Calculated properties

[r²SCAN] orthorhombic Th5Cu6 (space group Cmmm, no. 65): shear modulus of elasticity = 27 GPa, E-modulus = 73 GPa
[r²SCAN] monoclinic Hf2Nb2C3 (space group C2/m, no. 12): calculated density = 10.22 g/cm³, E_hull (compound itself excluded from the hull) = 19 meV atom⁻¹, cohesive energy (E_coh) = 7.79 eV atom⁻¹, density of states at the Fermi energy = 0.30 per eV per atom
[r2SCAN+U] Mg7NiO8 (space group P4/mmm): V/N = 9.3 Å^3/atom
[r²SCAN] orthorhombic HfFeAl (space group Cmcm, no. 63): calculated density = 9.21 g/cm³, E_hull (compound itself excluded from the hull) = 7 meV atom⁻¹, cohesive energy (E_coh) = 5.27 eV atom⁻¹, density of states at the Fermi energy = 0.40 per eV per atom
[r2SCAN+rVV10] orthorhombic Ti2ZnN (space group Cmcm, no. 63): V/N = 12.5 Å^3/atom
[HSE06+D3] rhombohedral PbSnO3 (space group R-3, no. 148): highest zone-centre vibrational wavenumber from HSE06, excluding the LO shift = 589 cm-1, fraction of the total IR intensity in the strongest line (HSE06) = 44 %, maximum IR mode intensity calculated with HSE06 = 1744 km/mol per formula unit, total IR intensity per unit volume (HSE06) = 45.84 km/mol per Å³, strongest IR-active phonon frequency from the HSE06 hybrid functional = 437 cm-1
[r²SCAN] SrBi2O6 (space group P-31m): hole effective mass in the heaviest direction = 9.53 mₑ, energy separation between the highest and second-highest valence bands at the VBM k-point = 0.42 eV, minimum VB1–VB2 splitting over states near the VBM = 0.08 eV, abs(E_v↑ − E_v↓) = 0.00 eV
[r2SCAN+rVV10] SrPt2 (space group Fd-3m): heat of formation = -0.93 eV atom⁻¹
[Boltzmann equation in r2SCAN+rVV10, with Al's mass set to 115] trigonal AlGeTe3 (space group P-31m, no. 162), temperature: 300, mass of: Al, mass: 115.0: share of κ_lat due to interband phonon tunnelling at 300 K (r2SCAN, Boltzmann equation, mass substitution on one element) = 3.41 %, 4-phonon to total scattering rate ratio τ_4ph⁻¹/τ_tot⁻¹ for heat-carrying modes with one element's mass rescaled (phonon BTE, r2SCAN, 300 K) = 5.3 %, mean free path above which phonons carry half of the heat at 300 K (Boltzmann transport equation, r²SCAN, altered mass for one element) = 49.1 nm, BTE-calculated LTC along the a axis at 300 K using r2SCAN with one element assigned a different mass = 3.84 W/mK, b-axis lattice thermal conductivity at 300 K (BTE, r2SCAN) with the atomic mass of one element changed = 3.84 W/mK, lattice thermal conductivity along the c axis at 300 K (BTE, r2SCAN, one element's mass modified) = 0.92 W/mK
[r²SCAN] VWMnB4 (space group Imm2): heat of formation = -0.51 eV atom⁻¹
[r²SCAN] orthorhombic Ta2S (space group Pbcm, no. 57): heat of formation = -0.71 eV atom⁻¹
[HSE] chalcopyrite CuGaS2 (space group I-42d), temperature: 300: largest eigenvalue of the κ_l tensor at 300 K (HSE06 + BTE) = 10.15 W/mK, Tr(κ_L)/3 of the isotope-pure crystal at 300 K from the phonon Boltzmann equation with HSE06 = 9.47 W/mK, relative weight of the four-phonon channel in the scattering of phonons that carry heat, from HSE06-based Boltzmann transport at 300 K = 13.7 %, thermal-conductivity-weighted median phonon mean free path at 300 K from HSE06 BTE calculations = 190.8 nm, 300 K lattice thermal conductivity (LTC) along a from the Peierls–Boltzmann equation using HSE06 = 9.05 W/mK, lattice contribution to the thermal conductivity along b at 300 K (Boltzmann transport, HSE06 hybrid functional) = 9.05 W/mK; vs measured: thermal conductivity = 9.3 W/(m K) (295 K)
[r²SCAN] Sn2SeS (space group P21/m): V/N = 26.6 Å^3/atom
[r2SCAN+U] inverse trirutile Cr2TeO6: shear modulus of elasticity = 117 GPa, E-modulus = 299 GPa
[Boltzmann equation in r2SCAN+rVV10] monoclinic Mg2Sn2SbP3 (space group C2, no. 5): fraction of the phonon thermal conductivity carried by interband tunneling at 300 K (r2SCAN BTE) = 0.62 %, ratio of the largest to the smallest principal lattice thermal conductivity at 300 K in r2SCAN with van der Waals interactions = 1.2, smallest principal value of the lattice thermal conductivity tensor at 300 K from r²SCAN with van der Waals interactions = 9.67 W/mK, mean relative phonon linewidth at 300 K (dispersion-corrected r2SCAN) = 0.9 %, BTE-calculated mean phonon thermal conductivity κ_ph at 300 K using the r²SCAN functional = 10.86 W/mK
[r2SCAN, without spin-orbit coupling, at 300 K] cubic Zn2Sn3O8 (space group P4_332, no. 212): m*_DOS,e = 0.25 mₑ, hole density-of-states effective mass = 17.20 mₑ